Computed values

| Crystal | Symmetry | Functional | Remark | Result | observed |
|---|---|---|---|---|---|
| NaV2O5 | Pmmn | r2SCAN+U and HSE06 | has imaginary modes | electronic permittivity 19.3; refractive index 4.40; birefringence 5.299; reflectance below the gap 0.396; electronic polarisability 20.0 Å³ per formula unit; highest polar longitudinal frequency 1065 cm-1 | electronic permittivity 4.9 (single crystal, along a, 300 K, oscillator fit to infrared reflectivity) |
| Ca3SnS4 | P4/mmm | r2SCAN | has imaginary modes | electronic permittivity 9.40; refractive index 3.07; birefringence 0.916; reflectance below the gap 0.258; electronic polarisability 33.2 Å³ per formula unit; highest polar longitudinal frequency 329 cm-1 | - |
| Ba1 Cu2 O8 P2 | P-1 | HSE06 | - | electronic permittivity 2.84; refractive index 1.69; birefringence 0.065; reflectance below the gap 0.065; electronic polarisability 16.5 Å³ per formula unit | - |
| Mg2 Nb1 O6 Sc1 | R3 | HSE06 | - | electronic permittivity 3.95; refractive index 1.99; birefringence 0.040; reflectance below the gap 0.109; electronic polarisability 13.0 Å³ per formula unit | - |
| orthorhombic SiP2 | Pbam | r2SCAN and r2SCAN+rVV10 | - | electronic permittivity 8.62; ionic permittivity 0.64; refractive index 2.94; birefringence 0.517; reflectance below the gap 0.242; electronic polarisability 10.6 Å³ per formula unit | - |
| O3 Sc1 V1 | R-3 | r2SCAN+U and HSE06 | - | electronic permittivity 4.63; ionic permittivity 13.0; refractive index 2.15; birefringence 0.101; reflectance below the gap 0.133; electronic polarisability 7.15 Å³ per formula unit | - |
| Al1 Sc1 Se5 Sr2 | Cmc2_1 | HSE06 | - | electronic permittivity 5.73; refractive index 2.39; birefringence 0.078; reflectance below the gap 0.169; electronic polarisability 33.6 Å³ per formula unit | - |
| Co1 Ga2 In1 O6 | C2/c | HSE06 | - | electronic permittivity 4.42; refractive index 2.10; birefringence 0.243; reflectance below the gap 0.126; electronic polarisability 14.7 Å³ per formula unit | - |